## HfMnSb (Pnma)
DFT-r2SCAN results
magnitude of the Mn spin magnetic moment with spin-orbit coupling: 3.37 Bohr magnetons

## Y₂Hf₂N₃ (C2/m)
DFT-r2SCAN results
unscreened plasma frequency: 2.65 eV
root mean square (RMS) electron velocity on the Fermi surface: 3.70 ×10⁵ m/s
interconnect figure of merit ρλ: 27.9 ×10⁻¹⁶ Ω m²
minimum plasma energy ħω_p: 2.08 eV
largest principal value of ω_p: 3.19 eV
electrical resistivity times electron mean free path (ρ·λ) for transport along the best axis: 19.8 ×10⁻¹⁶ Ω m²

## KNdS2 (R-3m)
r2SCAN+rVV10 results
atomic volume: 27.4 Å³/atom
expt.: volume = 27.39 Å³/atom (301 K, diffraction)

## TaVGe (P4/nmm)
DFT-r2SCAN results
remark: elastically unstable
mass density: 11.1 g/cm3

## CoNiSi (Pnma)
DFT-r2SCAN results
Co 3d PDOS per atom integrated over occupied states: 8.0
occupied Co 3d band centre relative to E_F: -2.08 eV
Ni 3d PDOS per atom integrated over occupied states: 8.9
occupied Ni 3d band centre relative to E_F: -2.43 eV
Si 3p PDOS per atom integrated over occupied states: 3.0
occupied Si 3p band centre relative to E_F: -4.96 eV

## Pd5AlSn (P4/mmm)
DFT-r2SCAN results
ħω_p (intraband, unscreened): 5.18 eV
minimum Drude plasma frequency over polarization directions: 4.94 eV
−Re(ε)/Im(ε) at a wavelength of 633 nm: 0.43
absorptance averaged over the solar spectrum in the opaque limit: 36 %
daylight transmittance of a 10 nm film: 20 %
bandwidth of hyperbolic dispersion: 0.00 eV

## ZnAl₃ (R-3m)
DFT-r2SCAN results
mean Bader basin volume V_Bader of Zn: 16.5 Å³
mean Bader basin volume V_Bader of Al: 15.3 Å³

## FeNi₆Zn₅ (Cmmm)
DFT-r2SCAN results
total magnetic moment per atom: 0.00 Bohr magnetons per atom

## Er₂FeGa₈ (P4/mmm)
DFT-r2SCAN results
Fermi-level DOS projected onto Er 5d orbitals (per eV per Er atom): 0.33
Fermi-level DOS projected onto Fe 3d orbitals (per eV per Fe atom): 0.89
Fermi-level DOS projected onto Ga 4s orbitals (per eV per Ga atom): 0.061
Fermi-level DOS projected onto Ga 4p orbitals (per eV per Ga atom): 0.17

## AgTe₂F₉ (P-1)
DFT-r2SCAN results
effective mass of holes at an angle of 12° to [110]: 43 m₀

## Cu₂FeBr₆ (C2/c)
r2SCAN+U+rVV10 results
minimum copper–bromine bond distance d_min: 2.36 Å
minimum iron–bromine bond distance d_min: 2.37 Å

## La₂NiZn (P2₁/m)
DFT-r2SCAN results
bulk modulus: 37 GPa